First-principles data

At the SCAN level, Al6P2NAs3 in P31m shows a volume of 19.3 Å³/atom.
According to DFT-PBEsol, Co2AgCu2 in C2/m has a volume of 12.2 Å³/atom.
According to DFT-PBEsol, HfWO4 in P4/mmm has a volume of 10.2 Å³/atom.
At the DFT (LDA) level, cubic BZO shows a volume of 14.3 Å³/atom. Measurements on it find a volume of 14.73 Å³/atom (diffraction).
According to rev-vdW-DF2, Ag3Pt in Pm-3m has a volume of 17.0 Å³/atom.
According to DFT-PBEsol, rock salt lead(II) telluride in Fm-3m has a volume of 33.3 Å³/atom. Experimentally, it has a volume of 33.60 Å³/atom (diffraction).
According to BLYP, NiH in Fm-3m has a volume of 6.8 Å³/atom.
According to PET-OMat-S (machine-learned potential), shandite-type Co3Sn2S2 has a volume of 15.8 Å³/atom. In experiments on it, the volume is 15.54 Å³/atom (diffraction).
According to MACE-MPA-0+D3(BJ) (machine-learned potential), CdZnGeO4 in Pmma has a volume of 12.0 Å³/atom.
According to DFT (LDA), SnGeTe2 in Cm has a volume of 27.9 Å³/atom.
At the DFT-PBE level, Ga2Te2S in Cc shows a volume of 30.4 Å³/atom.
At the PET-MAD-S 1.6 (machine-learned potential) level, Nb2SiN in Amm2 shows a volume of 13.6 Å³/atom.
According to EAM (force field), Pd3Au2Ag in Amm2 has a volume of 15.8 Å³/atom.
At the PBE+D3(BJ) level, Hf2Sn3S5Se5 in P3m1 shows a volume of 23.7 Å³/atom.
According to PET-MAD-S 1.6+D3(BJ) (machine-learned potential), bronze-phase titania has a volume of 11.8 Å³/atom. When TiO2 (P42/mnm) is measured, the volume is 10.39 Å³/atom (300 K, diffraction).
According to DFT (LDA), SbAs in R3m has a volume of 24.5 Å³/atom. In experiments on SbAs (R-3m), the volume is 25.35 Å³/atom (diffraction).